| Compound | Space group | System | experiment | Theory | Remark | Result |
|---|---|---|---|---|---|---|
| MoSi2C3 | No. 186 | - | - | LDA | - | average volume per atom 10.9 Å³/atom |
| Cu2HgSnS4 | No. 121 | (001) in-plane biaxial strain of -0.75% | unstrained Cu2HgSnS4 (I-42m): optical gap 0.9 eV (at an unstated temperature) | HSE06 | - | calculated lowest direct bandgap 0.859 eV; E_strain 0.678 meV per atom; half-trace of the in-plane stress tensor (compression negative) -0.621 GPa |
| B7N5P2 | No. 119 | - | - | HSE06 | - | calculated Eg 1.60 eV |
| KIrS2 | No. 166 | - | - | MS-B86bl | - | DOS within ~0.2 eV of EF 0.184 states/eV per atom; average electron speed at the Fermi level 2.124 10⁵ m/s |
| ScCuSi | P63/mmc | -0.8% biaxial strain in the (0001) plane | - | r2SCAN | - | perpendicular strain ε⊥ along the (0001) normal 1.104 % |
| ScIn2Al | P4/mmm | - | - | HSE12s | - | B0 72 GPa |
| PdCuAl2 | No. 123 | constrained to the PdCuZn2 lattice | - | PBEsol | without LO-TO splitting | highest optical phonon frequency at Γ 361 cm^-1 |
| LaYBi2 | No. 166 | - | - | MACE-MPA-0 (machine-learned potential) | - | average volume per atom 34.4 Å³/atom |
| CdGaAlSTe3 | No. 1 | - | - | r2SCAN | - | crystallographic density Dx 4.859 g/cm³; average nearest-neighbor distance 2.478 angstrom; unit-cell edge length a 6.068 angstrom; b-axis lattice constant 6.146 angstrom; c 7.080 angstrom; average distance from Te to its 3 nearest neighbors 2.699 angstrom |
| β-Ti3Au | - | - | - | r2SCAN | - | B0 149 GPa |
| MnCo7 | Fm-3m | - | - | HSE03 | - | average volume per atom 12.0 Å³/atom |
| ZnGa2Se2 | No. 166 | - | - | LDA | doubtful: the gap is so narrow that the bands may be inverted | direction-averaged hole mass mh (harmonic mean) 0.095 mₑ |
| Si3C | No. 164 | uniaxial [11-20] strain of +1% | - | GFN1-xTB (tight binding) | - | lowest optical phonon frequency at Γ (imaginary shown as negative) 57.13 cm^-1 |
| Ag2MnSnSe4 | No. 121 | constrained to the Ag2CdSnSe4 lattice | - | r2SCAN+rVV10 | doubtful: the gap is so narrow that the bands may be crossed or inverted | calculated Eg 0.10 eV |
| BGa3Al4N8 | No. 156 | - | - | HSE06 | - | calculated lowest direct bandgap 4.412 eV |
| La2CN2O2 | No. 164 | - | - | PBEsol | doubtful | conduction-band effective mass 1.35 mₑ |
| Mn2YBiO6 | No. 146 | - | - | LDA | - | maximum spin magnetic moment on a single atom 3.751 μB |
| 2H-niobium diselenide | - | - | volume 21.44 Å³/atom (diffraction) | GFN1-xTB (tight binding) | - | average volume per atom 17.8 Å³/atom |
| aluminum antimonide | No. 216 | - | band gap 1.62 eV (300 K) | HSE06 | - | calculated Eg 1.79 eV |
| V2Pd8NiRu | No. 12 | - | - | PBEsol | - | average volume per atom 13.7 Å³/atom |
| Al2B2P3Sb | R3m | - | - | r2SCAN | - | formation energy from the elements -0.24 eV/atom |
| MgZn2In2Se6 | P1 | +1% biaxial strain in the (100) plane | - | MACE-MPA-0 (machine-learned potential) | - | lowest optical phonon frequency at Γ (imaginary shown as negative) 43.06 cm^-1 |
| Fe2AlGe | Fm-3m | - | - | HSE06 | doubtful: it includes the strain energy of another functional's geometry | formation energy from the elements 0.31 eV/atom |
| TiNbC2 | No. 187 | - | - | HSE06 | - | calculated Eg 0.00 eV |